When orthorhombic zirconium titanium niobium nitride Zr2Ti2NbN5 (Immm, no. 71) (+3% biaxial strain in the (100) plane, other dimensions held) is calculated with LAK, the density of states within about 0.2 eV of the Fermi level is 0.411 states/eV per atom.
When hexagonal manganese telluride MnTe (P63/mmc, no. 194) (+3% biaxial strain in the (11-20) plane) is calculated with r2SCAN, the largest spin moment on one atom is 4.065 μB. When MnTe (P63/mmc) is measured, the ordered moment is 4.62 μB (for Mn, at 2 K, by neutron diffraction, on a single crystal).
When cubic In4SbP3 (P-43m, no. 215) (+4.5% biaxial strain in the (001) plane) is calculated with r2SCAN, the density is 4.827 g/cm³, the mean distance to the nearest neighbour is 2.643 Å, the shortest distance from In to its first shell of neighbours is 2.620 Å, the longest distance from In to its first shell of neighbours is 2.789 Å and the strain normal to the (001) plane is -4.982 %.
When monoclinic Ge3Sn3Si2 (Cm, no. 8) (at 3 GPa) is calculated with revPBE, the density of states at the Fermi level is 0.026 states/eV per atom.
We ran MACE-MPA-0+D3(BJ) (machine-learned potential) on Hf2ZrSnS8 (P2/m) and found that its shear modulus (Hill average) is 24.85 GPa, its Young's modulus (Hill average) is 63.03 GPa and its Poisson's ratio (Hill average) is 0.268.
When cubic perovskite ZrBaO3 is calculated with PW91, the calculated smallest direct gap is 3.399 eV. When ZrBaO3 (Pm-3m) is measured, the smallest direct gap is 5.3 eV (cubic perovskite, Γ-Γ).
When Si2GeC (P-4m2) (-0.8% uniaxial strain along [110]) is calculated with PET-OMat-S (machine-learned potential), the volume is 15 Å³/atom.
When Co5Ni (P2/m) (+0.75% biaxial strain in the (001) plane) is calculated with PBEsol, the density of states within about 0.2 eV of the Fermi level is 1.108 states/eV per atom, the spin polarisation near the Fermi level is -72.92 %, the largest spin moment on one atom is 1.662 μB, the energy relative to the unstrained cell is 1.747 meV/atom and the mean in-plane stress, positive in tension is 3.756 GPa.
We ran PBEsol on tetragonal indium gallium selenide In3GaSe4 (I422, no. 97) (on the lattice of In3GaS4) and found that its mean distance to the nearest neighbour is 2.747 Å and its mean distance from the Se site to its 2 nearest neighbours is 2.601 Å.
When tetragonal hafnium vanadium oxide HfVO4 (P-4m2, no. 115) is calculated with r2SCAN (remark: doubtful: it includes the strain energy of another functional's geometry), the formation energy is -3.0 eV/atom.
We ran MACE-MPA-0 (machine-learned potential) on orthorhombic FeCo7 intermetallic (Cmm2, no. 35) (+1% uniaxial strain along [010]) and found that its volume is 11 Å³/atom.
We ran MEAM (force field) on rhombohedral PdNi intermetallic (R-3m, no. 166) (+1.5% biaxial strain in the (0001) plane, other dimensions held) and found that its energy relative to the unstrained cell is 7.562 meV/atom and its mean in-plane stress, positive in tension is 5.852 GPa.
When cubic K2SeBr6 (Fm-3m, no. 225) (+2.25% biaxial strain in the (001) plane, other dimensions held) is calculated with PBEsol, the mean electron effective mass is 0.34 m_e.
We ran PET-OMat-S (machine-learned potential) on La2ScTi (Pmm2) and found that its lowest optical phonon at the zone centre (negative if imaginary) is 18.75 cm⁻¹.
We ran PBE+U on orthorhombic calcium osmium manganese oxide Ca3Os2MnO9 (Cmcm, no. 63) and found that its volume is 13 Å³/atom.
When a nanosheet of GeSSe is calculated with HSE06 (remark: doubtful), the electron affinity is 5.7 eV.
When tetragonal titanium oxide TiO2 (P42/nmc, no. 137) (on the lattice of HfO2) is calculated with PBE, the lowest optical phonon at the zone centre (negative if imaginary) is -135.7 cm⁻¹, the mean electronic relative permittivity is 8.743, the long-wavelength refractive index (mean over directions) is 2.957 and the birefringence (extraordinary less ordinary index) is -0.613. In the lab, unstrained TiO2 (phase not stated) shows a refractive index of 2.7 (at 632 nm, 298 K). In the lab, unstrained TiO2 (rutile, P42/mnm) shows an electronic permittivity of 7.37 (weighted mean over directions) and a size of the birefringence of 0.287 (mean value).
We ran PBEsol on rhombohedral CuCNTe (R3m, no. 160) and found that its bulk modulus is 42 GPa.
When hexagonal NbTaLi2P2F2 (P-6m2, no. 187) is calculated with PBEsol, the density of states within about 0.4 eV of the Fermi level is 0.435 states/eV per atom.
When hexagonal BP (P-6m2, no. 187) is calculated with LDA, the calculated smallest direct gap is 0.661 eV. As measured, BP (F-43m) has a smallest direct gap of 4.25 eV (film, photo- and electroreflectance).
When a nanosheet of C (+4% uniaxial strain in its plane, at right angles to a shortest lattice vector, other dimensions held) is calculated with PBEsol, the mean distance to the nearest neighbour is 1.438 Å, the height between the outermost atoms is 0.000 Å, the shortest distance from C to its first shell of neighbours is 1.438 Å and the longest distance from C to its first shell of neighbours is 1.472 Å.
When trigonal calcium zinc antimonide CaZn2Sb2 (P-3m1, no. 164) is calculated with PBE, the density of states within about 0.2 eV of the Fermi level is 0.040 states/eV per atom.
When hexagonal lithium platinum boride LiPt3B (P6/mmm, no. 191) is calculated with PBEsol, the density of states within about 0.2 eV of the Fermi level is 0.302 states/eV per atom.
When rutile MgF2 (P42/mnm) (on the lattice of FeF2) is calculated with PBEsol, the bulk modulus is 70 GPa. As measured, unstrained MgF2 (rutile, P42/mnm) has a bulk modulus of 101.6 GPa (isothermal, ultrasonic).
When HgZn7Te8 (Pm) (+1.5% biaxial strain in the (010) plane) is calculated with PBEsol, the hole mass (harmonic mean over directions) is 0.157 m_e, the energy relative to the unstrained cell is 3.484 meV/atom and the mean in-plane stress, positive in tension is 1.353 GPa.
When cubic Ru2NiAl intermetallic (Fm-3m, no. 225) (at 4 GPa) is calculated with PBEsol, the lattice constant a is 5.831 Å, the density is 9.642 g/cm³, the mean distance to the nearest neighbour is 2.525 Å, the shortest distance from Ni to its first shell of neighbours is 2.525 Å, the longest distance from Ni to its first shell of neighbours is 2.525 Å and the change in volume is -1.553 %.
When cubic silver telluride Ag2Te (F-43m, no. 216) (at 2 GPa) is calculated with r2SCAN, the volume is 23 Å³/atom. In experiments on Ag2Te (P21/c) at ambient pressure, the volume is 22.61 Å³/atom (diffraction).
When cubic perovskite ScLaO3 (Pm-3m, no. 221) is calculated with PBE, the formation energy is -3.3 eV/atom.
When tetragonal MnFePtNi9 intermetallic (P4mm, no. 99) is calculated with SevenNet-0 (machine-learned potential), the elastic constant C44 is 88.19 GPa, the Poisson's ratio (Hill average) is 0.364, the longitudinal speed of sound in a polycrystal is 5.251 km/s, the transverse speed of sound in a polycrystal is 2.429 km/s and the elastic Debye temperature is 361.8 K.
We ran RPBE on trigonal SiC (P3m1, no. 156) (+1% uniaxial strain along [0001]) and found that its mean electron effective mass is 0.36 m_e. When unstrained SiC (α, wurtzite, P63mc) is measured, the electron mass is 0.6 m_e.
When monoclinic niobium oxide Nb2O5 (P21/m, no. 11) (-1.2% uniaxial strain along [100]) is calculated with PET-OMAD-S+D3(BJ) (machine-learned potential), the volume is 12 Å³/atom. As measured, unstrained Nb2O5 (C2/c) has a volume of 11.91 Å³/atom (diffraction).
When orthorhombic potassium silver aluminum fluoride KAgAlF5 (Pmmm, no. 47) is calculated with PBE+D3, the volume is 16 Å³/atom.